Simulation summary

Crystal  Symmetry  Case  Functional  Remark  Volume [Å³/atom]  observed
rock-salt SnTe  Fm-3m  -  optB88-vdW  -  34.4  volume 31.11 Å³/atom (diffraction)
hexagonal MnCuGa  P63/mmc  -  SevenNet-l3i5 (machine-learned potential)  -  13.8  -
InAl4P3As2  Imm2  -1.2% biaxial strain in the (001) plane  HSE06  -  22.1  -
tetragonal Ag3BiS4  I-42m  -  PET-MAD-S 1.6 (machine-learned potential)  -  25.1  -
tetragonal KC2S2  I4/mmm  -  LDA  -  21.4  -
tetragonal Mg2AgGaS4  I-42m  -  PET-MAD-S 1.6 (machine-learned potential)  -  22.1  -
cubic ordered Ta0.5Nb0.5  Fd-3m  -  LDA  -  17.1  -
BaLa  Cmmm  -  MACE-MPA-0 (machine-learned potential)  doubtful: it relaxed to a cell whose proportions differ from the given one's by over 8%  47.5  -
trigonal Ga3NPSb  P3m1  -  r2SCAN+D3(BJ)  -  19.5  -
Sn2GeSi2  R-3m  +0.8% biaxial strain in the (0001) plane  HSE06  -  26.5  -
tetragonal BaSr3Ni4Si4  I4mm  -  PBEsol  -  23.2  -
trigonal ZrNb3C2N2  P3m1  -  r2SCAN  -  11.6  -
tetragonal LaCo2PbSi  I4mm  -  HSE06  -  18.6  -
monoclinic ZnN6  C2  (001) plane strained biaxially by -1.6%  r2SCAN  -  13.8  -
MoAs2  C2/m  +1.5% uniaxial strain along [001]  r2SCAN+D3(BJ)  -  16.8  unstrained MoAs2 (C2): volume 16.77 Å³/atom (diffraction)
trigonal KLiPdF6  P312  -  PBEsol  -  15.2  -
tetragonal Cu4MnSe4  I-42m  at p = 4 GPa  N12  -  17.8  -
triclinic Ba4Sn2SeS7  P1  -  PBEsol  -  29.3  -
Cs3BO3  P63/m  -  MACE-MPA-0+D3(BJ) (machine-learned potential)  -  29.0  -
cubic manganese (Mn)  Pm-3n  -  MS-B86bl  -  10.5  Mn (I-43m): volume 12.21 Å³/atom (298 K, diffraction)
cubic Sr2LuPO6  Fm-3m  relaxed from C2/m  TPSS  -  11.7  -
monoclinic Li3Au3H4F2  Cm  -  r2SCAN50  -  11.6  -
Na2LiTaS4  P-42m  -2% uniaxial strain along [100]  LDA  -  32.8  -
InAl2PAs2  I-4m2  -  PBEsol  -  23.6  -
Ni2CuAl3  P-3m1  -  HSE12s  -  12.1  -
Hf2WCu  P4/mmm  -  PET-OMAD-S (machine-learned potential)  -  17.3  -
chalcopyrite-type zinc tin phosphide  -  -  PBEsol  -  22.3  -
trigonal RuIrNiAl3  P3m1  -  SCAN  -  12.6  -
In5N2As3  R3m  at 3 GPa  PBEsol  -  21.7  -
cubic CuIn2  Fm-3m  -  HISS  -  21.0  -
orthorhombic Y2Na2S2TeSe  Amm2  -  r2SCAN+D3(BJ)  -  24.7  -
monoclinic lead(II) chloride (PbCl2)  P21/m  -  HSE06  -  30.4  PbCl2 (Pnma): volume 25.91 Å³/atom (diffraction)